First-principles data

compound & symmetry & case & observed & theory & remark & result \\
\hline
Mg$_{2}$MnPt$_{3}$ & P4/mmm, #123 & - & - & r2SCAN & - & atomic volume 15.3 Å³/atom \\
Ca$_{2}$Ni$_{3}$F$_{12}$ & R3, #146 & - & - & r2SCAN+U & - & largest atomic magnetic moment 1.73 Bohr magnetons; J$_{s}$ 0.00 T; energy by which FM order is favored over the best competing order -18 meV per magnetic atom \\
CaFe$_{2}$F$_{6}$ & P$\bar{3}$1m, #162 & - & - & PBEsol+U+V & - & PBEsol+U+V d-orbital weight at the VBM 87 %; average linear-response Hubbard U 6.24 eV; average intersite interaction V with the ligands from linear-response theory 1.04 eV \\
TlVF$_{6}$ & P4$_{2}$/mcm, #132 & - & - & HSE06 & - & calculated direct gap E$_{g}$^dir 2.91 eV \\
CaIrO3 & Cmcm & no spin & CaIrO3 (Cmcm): volume 11.34 Å³/atom (diffraction) & r2SCAN & - & atomic volume 11.3 Å³/atom \\
DyNiSb & F$\bar{4}$3m, #216 & - & - & PBE & - & ρ 8.88 g/cm3; energy above the convex hull of competing phases -119 meV atom⁻¹ \\
Cu$_{3}$Mn$_{2}$Cl$_{10}$ & C2/m, #12 & - & - & r2SCAN & - & largest atomic magnetic moment 4.31 Bohr magnetons; J$_{s}$ 0.25 T \\
Nb$_{4}$WSi$_{3}$ & I4/mcm, #140 & - & - & PBE & - & net magnetic moment μ 0.00 Bohr magnetons per atom \\
CsCu$_{2}$VS$_{4}$ & Pma2, #28 & - & - & r2SCAN+rVV10 & - & ρ 3.51 g/cm3; energy above the convex hull of competing phases 32 meV atom⁻¹; cohesion energy 4.26 eV per atom \\
In$_{7}$GeIrO$_{8}$ & F$\bar{4}$3m, #216 & - & - & r2SCAN & - & atomic volume 15.4 Å³/atom \\
Rb$_{2}$MgBe$_{2}$S$_{4}$ & C222, #21 & - & - & PBE & - & atomic volume 22.9 Å³/atom \\
Li$_{5}$Ca$_{3}$MnN$_{6}$ & P31m, #157 & - & - & r2SCAN, from the elastic constants & - & longitudinal elastic wave velocity of the polycrystalline aggregate 7.39 km/s; transverse elastic wave velocity v$_{t}$ of the polycrystalline material 4.41 km/s; Debye temperature θ$_{D}$ calculated from elastic constants 632 K \\
Y2Mg4Ga2Si & Pmc21 & - & - & r2SCAN & - & atomic volume 21.4 Å³/atom \\
SmBi$_{2}$O$_{4}$Br & P4/mmm, #123 & - & - & HSE06 & 4f levels left out & calculated E$_{gap}$ 2.11 eV \\
KPtCrF6 & F-43m & - & - & r2SCAN & - & ρ 4.81 g/cm3; energy above the convex hull of competing phases 223 meV atom⁻¹; cohesion energy 4.05 eV per atom \\
Rh$_{4}$PbAs$_{3}$ & Imm2, #44 & - & - & r2SCAN & - & atomic volume 16.8 Å³/atom \\